DFT results

When Al2Mo3O9Sc in P-3, trigonal is calculated with r²SCAN+U, the largest atomic moment is 1.72 μB, the magnetisation is 0.00 T and the lead of parallel spins over the best other order is -346 meV per magnetic atom.

When FMg2Se4V in P21/m, monoclinic is calculated with r²SCAN+rVV10, the largest atomic moment is 1.84 μB, the magnetisation is 0.00 T, the size of the spin polarisation at Fermi level is 0.00 % and the lead of parallel spins over the best other order is -30 meV per magnetic atom.

We ran r²SCAN+U on Fe11O20Ti4 in C2/c, monoclinic and found that its largest atomic moment is 3.96 μB.

We ran r²SCAN+U on HfMg2O6V2 in Pnma, orthorhombic and found that its largest atomic moment is 2.12 μB, its magnetisation is 0.00 T and its lead of parallel spins over the best other order is -189 meV per magnetic atom.

We ran r²SCAN on V2TcCo3Si2 in Pn-3m and found that its largest atomic moment is 1.13 μB, its magnetisation is 0.50 T, its size of the spin polarisation at Fermi level is 99 % and its lead of parallel spins over the best other order is 55 meV per magnetic atom.

When BaCrMoTe4 in Pmma, orthorhombic is calculated with r²SCAN (remark: the magnetic order is undecided), the largest atomic moment is 3.33 μB, the magnetisation is 0.29 T and the lead of parallel spins over the best other order is 0.0 meV per magnetic atom.

When F4NiV in I4/mmm, tetragonal is calculated with r²SCAN+U, the largest atomic moment is 2.22 μB, the magnetisation is 0.00 T and the lead of parallel spins over the best other order is -17 meV per magnetic atom.

When CaCoMgS4Sn in Pm, monoclinic is calculated with r²SCAN, the largest atomic moment is 2.33 μB and the lead of parallel spins over the best other order is -150 meV per magnetic atom.

We ran r²SCAN+U on Cu2FeO7Rh3 in P-1, triclinic and found that its largest atomic moment is 3.72 μB, its magnetisation is 0.00 T and its lead of parallel spins over the best other order is -144 meV per magnetic atom.

We ran r²SCAN+U+rVV10 on CuZn9O10 in P1 (remark: the magnetic order is undecided) and found that its largest atomic moment is 0.71 μB, its magnetisation is 0.05 T and its lead of parallel spins over the best other order is 0.0 meV per magnetic atom.

As measured, Mn3V2O8 (Cmce) has an ordered moment of 4 μB (for Mn, 3.04 K, neutron powder diffraction). We ran r²SCAN+U on orthorhombic manganese orthovanadate (remark: the magnetic order is undecided) and found that its largest atomic moment is 4.16 μB, its magnetisation is 0.38 T and its lead of parallel spins over the best other order is -18 meV per magnetic atom.

We ran r²SCAN on BeIrMn3 in P4mm, tetragonal and found that its largest atomic moment is 3.21 μB, its magnetisation is 0.00 T, its size of the spin polarisation at Fermi level is 0.00 % and its lead of parallel spins over the best other order is -152 meV per magnetic atom.